First-principles data

Calculations on zinc-blende InSb (+0.5% uniaxial strain parallel to [111]) with PBE+D3 yield a V/N of 36.1 Å³/atom. When unstrained InSb (F-43m) is measured, the volume is 34.12 Å³/atom (diffraction).

Calculations on Mg$_{2}$ScAl$_{3}$O$_{8}$ (magnesium scandium aluminum oxide) (R$\bar{3}$m, rhombohedral) with PBEsol yield a calculated direct band gap of 4.471 eV.